Cu$_{2}$MoO$_{4}$ (space group #70)
functional: HSE06
calculated min. direct gap: 2.55 eV
calculated band gap with SOC: 2.53 eV

PbAu$_{3}$O$_{6}$ (space group #148)
functional: r²SCAN
density: 10.33 g/cm3
formation energy ΔE$_{cp}$ relative to the most competing phases: 119 meV per atom
E$_{coh}$: 3.35 eV atom⁻¹

HgCd$_{4}$S$_{5}$ (space group #82)
functional: HSE06+D3
calculated min. direct gap: 1.82 eV
calculated band gap with SOC: 1.80 eV
density: 5.48 g/cm3
formation energy ΔE$_{cp}$ relative to the most competing phases: 4 meV per atom
experimental value: HgCd4S5 (phase not stated): density = 5.492 g/cm³ (orthorhombic, calculated from X-ray cell)

FeNbO4 (space group C2/m)
functional: HSE06
mean atomic volume: 12.7 Å^3/atom
experimental value: volume = 12.11 Å³/atom (diffraction)

Bi2Al4O9 (space group Pbam)
functional: HSE06
minimum vertical separation between the two lowest conduction bands near the CBM (HSE06, up to 5 eV): 0.57 eV

Ba$_{3}$Lu$_{2}$O$_{6}$ (space group #139)
functional: an optimally tuned hybrid with spin-orbit coupling
calculated band gap: 4.67 eV

Ca3V5O12 (space group R-3c), (010) surface
functional: r2SCAN+U
E$_{ads}$(H) on an anion: -0.25 eV

YHf2N3 (space group P-3m1)
functional: r2SCAN+rVV10
density: 10.94 g/cm3
formation energy ΔE$_{cp}$ relative to the most competing phases: 16 meV per atom
E$_{coh}$: 7.38 eV atom⁻¹
D(E$_{F}$): 0.24 per eV per atom

Pr$_{3}$Si$_{2}$S$_{8}$I (space group #15)
functional: the study of doping limits (r2SCAN+rVV10, against HSE06's band edges)
n-type doping limit below the conduction band minimum: 0.62 eV
p-type dopability limit above the valence band edge: 0.35 eV

Ag2SnTeS2 (space group Imm2)
functional: r2SCAN+rVV10
density: 5.44 g/cm3
formation energy ΔE$_{cp}$ relative to the most competing phases: 67 meV per atom
E$_{coh}$: 3.31 eV atom⁻¹

Ni4Be3Ge (space group P4/mmm), (112) surface, no spin
functional: r2SCAN+rVV10
E$_{vac}$ − E$_{F}$: 5.11 eV

SnGe2O6 (space group C2/c), interstitial C
functional: r2SCAN, against HSE06's band edges
donor level below the CBM: 1.35 eV
ionization energy of the deepest defect level, measured from the nearer band edge: 1.81 eV

CuGeAsSe (space group R3m)
functional: r2SCAN+rVV10
G-modulus: 31 GPa
modulus of elasticity: 82 GPa

Rb$_{2}$Sb$_{4}$S$_{7}$ (30$\bar{2}$) surface (space group #14)
functional: r²SCAN
specific surface energy: 0.17 J/m2

SiP2O7 (space group P63/m)
functional: HSE06
mean atomic volume: 11.7 Å^3/atom
experimental value: SiP2O7 (P21/c): volume = 10.88 Å³/atom (diffraction)

La$_{2}$SbTe$_{3}$ (space group #115), neutral Te-site vacancy (V$_\text{Te}$), in the tellurium-rich limit
functional: r2SCAN+rVV10
formation enthalpy: 1.48 eV

zirconium(IV) molybdate (ZrMo$_{2}$O$_{8}$) (space group #12)
functional: HSE06
calculated band gap: 4.52 eV

SnNbO$_{4}$ (space group #8), neutral O-site vacancy (V$_\text{O}$), in the oxygen-rich limit
functional: r²SCAN
formation enthalpy: 2.58 eV

Zr$_{4}$CuC$_{2}$N (01$\bar{1}$5) surface (space group #166)
functional: r²SCAN
remark: perhaps lowered by a distortion
specific surface energy: 1.67 J/m2

cubic Laves phase ScCo$_{2}$
functional: r²SCAN
density: 6.59 g/cm3
formation energy ΔE$_{cp}$ relative to the most competing phases: -49 meV per atom
E$_{coh}$: 4.77 eV atom⁻¹
D(E$_{F}$): 0.98 per eV per atom

Hg3SiO2F6 (space group P-3m1), (01-12) surface
functional: HSE06, as a correction to r2SCAN+rVV10
remark: about 0.5 eV less on a face of like energy; a learned potential puts a cut that couldn't be used 0.11 J/m² lower
HSE06 ionization potential of the most stable surface: 9.61 eV
E$_{vac}$ − E$_{C}$ (HSE06): 5.89 eV

AuGeTe (space group Pmn21), element: Te
functional: r2SCAN, initial state alone
average tellurium 3d5/2 XPS binding energy (initial-state estimate): 572.29 eV
initial-state ΔE$_{B}$ of Te 3d5/2 (max − min over sites): 0.00 eV

YSc$_{2}$Mg$_{2}$ (061) surface (space group #63)
functional: r²SCAN
specific surface energy: 1.09 J/m2

CsAuGeSe$_{3}$ (space group #12)
functional: r2SCAN+rVV10
magnetization M: 0.00 μ_B/atom

PmTiSbO$_{6}$ (11$\bar{2}$2) surface (space group #149)
functional: r²SCAN
specific surface energy: 1.11 J/m2

Mn$_{7}$Ru$_{3}$ (space group #4)
functional: r²SCAN
energy cost of the most favourable interchange of two atoms of different species: 0.13 eV

diyttrium tritelluride (Y$_{2}$Te$_{3}$) (space group #70)
functional: HSE06
calculated min. direct gap: 1.29 eV
calculated band gap with SOC: 0.96 eV

Cd3SeS2 (space group Fdd2)
functional: r²SCAN
enthalpy of formation: -0.79 eV atom⁻¹

Bi2SnTe4 (space group R-3m)
functional: the RPA on parting layers (on PBEsol's orbitals, with r2SCAN+rVV10's spacing and relaxation)
E$_{exf}$ (RPA): 16.5 meV/Å^2

Mg$_{3}$Ga$_{2}$Se$_{6}$ (space group #5)
functional: HSE06
calculated min. direct gap: 2.88 eV

CuAlTeS (space group I212121)
functional: r2SCAN+rVV10
incompressibility: 70 GPa

Zr$_{5}$Ti$_{7}$O$_{24}$ (011) surface (space group #7)
functional: r²SCAN
specific surface energy: 1.47 J/m2